crystal	space group	case	method	remark	result	observed
triclinic CsSrCl₃	No. 1	+0.75% shear strain between [100] and [010]	GGA-PBE	-	mean nearest-neighbour distance 3.072 Å; min. Cl–1NN distance 2.854 Å; longest Cl bond length in the first coordination shell 2.860 Å	-
orthorhombic ZrRuN	No. 31	-	MACE-MPA-0 (machine-learned potential)	-	Voigt–Reuss–Hill shear modulus 47.52 GPa; E_VRH 130.3 GPa; Poisson's ratio (Voigt–Reuss–Hill average) 0.372; polycrystalline P-wave velocity 5.207 km/s; v_t (polycrystal) 2.354 km/s; Debye temperature (elastic) 333.4 K	-
tetragonal Mo₉NiSi₆	No. 121	-	GGA-PBE	-	formation enthalpy -0.4 eV atom⁻¹	-
1T-HfSe2	P-3m1	-	GW (G0W0 from PBE)	-	calculated direct band gap 2.116 eV	smallest direct gap = 2.02 eV (1T, reflectivity)
trigonal In₄Ga₄SSe₇	No. 156	at 2 GPa	PBE+D3(BJ)	-	m_h* (harmonic average over directions) 0.161 m0	-
TiTaGe2	Pmm2	+2.4% biaxial strain in the (001) plane	r²SCAN	-	density of states within about 0.2 eV of the Fermi energy 0.436 states/eV per atom; average v_F 6.465 10⁵ m/s	-
cubic Rb₂S	-	-	GGA-PBE	-	lowest zone-center optical phonon frequency (negative if imaginary) 78.96 cm^-1	-
rhombohedral Ga₂Al₂BP₅	No. 160	-3% uniaxial strain along [11-20]	GGA-PBE	-	mean strain normal to the load axis 0.691 %	-
tetragonal BaPd₂P₂	No. 123	at 1 GPa	GGA-PBE	-	volume strain ε_V -1.574 %	-
CuCo₂O₄ spinel	-	+0.8% biaxial strain in the (001) plane	GGA-PBE	doubtful	density of states within about 0.4 eV of the Fermi energy 0.620 states/eV per atom; spin polarisation of the electronic states near the Fermi level -44.53 %	-
GeSnSSe	R3m	-1% biaxial strain in the (0001) plane	GGA-PBEsol	-	a 3.936 Å; lattice constant c 20.11 Å; ρ 5.581 g/cm³; mean nearest-neighbour distance 2.714 Å; min. Ge–1NN distance 2.688 Å; longest Ge bond length in the first coordination shell 2.826 Å	-
tetragonal Mn₂AuGa	No. 123	-	GGA-PBEsol	-	volume 15 Å³ per atom	-
cubic OsPb	No. 198	-	GGA-PBE	-	elastic stiffness c11 171.3 GPa; elastic stiffness c12 113.3 GPa; elastic stiffness c44 -3.89 GPa	-
cubic Be₂Sc	No. 227	at 9 GPa	r²SCAN	-	calculated E_g 0.0 eV	-
rhombohedral MgZnO₂	No. 166	+1.5% biaxial strain in the (0001) plane	PET-OMat-S (machine-learned potential)	-	ΔE vs. the undeformed cell 4.540 meV per atom; half-trace of the in-plane stress tensor (compression negative) 4.804 GPa	-
ilmenite-type AgBiO₃	-	+1.2% uniaxial strain along [0001]	GGA-PBEsol	-	calculated E_g 0.0 eV	unstrained AgBiO3 (R-3): optical gap = 0.8 eV (diffuse reflectance)
rhombohedral YAlO₃	No. 148	-	RPBE	-	calculated E_g 4.9 eV	-
GaAlN2	Cm	+2% biaxial strain in the (010) plane	HSE06@PBE	-	calculated direct band gap 3.723 eV	-
rhombohedral SbFeO₃	No. 161	no spin	LDA	-	density of states within about 0.2 eV of the Fermi energy 0.800 states/eV per atom	-
hexagonal Na₂AgSn	No. 194	-	RPBE+D3	-	density of states within about 0.2 eV of the Fermi energy 0.557 states/eV per atom	-
cubic perovskite BaZrO₃	-	+2.25% uniaxial strain along [001]	r²SCAN	-	volume 15 Å³ per atom	unstrained BaZrO3 (Pm-3m): volume = 14.73 Å³/atom (diffraction)
monoclinic Ge₂Sb₂Te₅	No. 8	-	GGA-PBE	-	ρ 5.889 g/cm³; mean nearest-neighbour distance 2.852 Å; a 13.68 Å; length of lattice vector b 6.111 Å; lattice constant c 9.643 Å; angle between the a and c axes of the conventional cell 134.1 °	Ge2Sb2Te5 (trigonal, P-3m1): density = 6.441 g/cm³ (X-ray density)
TiO₂-II	No. 60	-	GGA-PBEsol	-	volume 10 Å³ per atom	TiO2 (P42/mnm): volume = 10.41 Å³/atom (diffraction)
PtBrCl	Cc	-	rev-vdW-DF2	-	avg. NN distance at the Pt site (4 neighbors) 2.391 Å	-
orthorhombic ZrSi₂O₆	No. 21	-	GGA-PBEsol	-	ρ 2.632 g/cm³; mean nearest-neighbour distance 1.655 Å; a 5.175 Å; length of lattice vector b 9.896 Å; lattice constant c 5.997 Å; avg. NN distance at the Zr site (4 neighbors) 1.945 Å	-
Ba2TiNbO6	P4/mmm	+2% uniaxial strain along [100]	LDA	-	DOS at E_F 0.215 states/eV per atom	-
trigonal PdRu₃Si₂	No. 164	at 3 GPa	GGA-PBE	-	volume 13 Å³ per atom	-
orthorhombic Mg₂CdSe₂S	No. 36	-	PET-OMAD-S (machine-learned potential)	-	formation enthalpy -1.0 eV atom⁻¹	-
CoCrS₂Br₂	-	two-dimensional structure	LDA	-	density of states within about 0.2 eV of the Fermi energy 0.239 states/eV per atom; spin polarisation of the electronic states near the Fermi level 23.89 %; max. atomic spin moment m_s 2.636 μB	-
K3BaSe2Br	P4/mmm	-	PET-OMat-S (machine-learned potential)	-	compression modulus 20 GPa	-
hexagonal Pb₃BPO₃	No. 194	-	r2SCAN+rVV10	-	Voigt–Reuss–Hill shear modulus 26.19 GPa; E_VRH 68.15 GPa; elastic stiffness c11 143.3 GPa; elastic stiffness c12 66.64 GPa; elastic stiffness c13 30.82 GPa; elastic stiffness c33 53.11 GPa	-
monoclinic Hg₆SeTe₅	No. 8	-	Stillinger-Weber (force field)	-	volume 33 Å³ per atom	-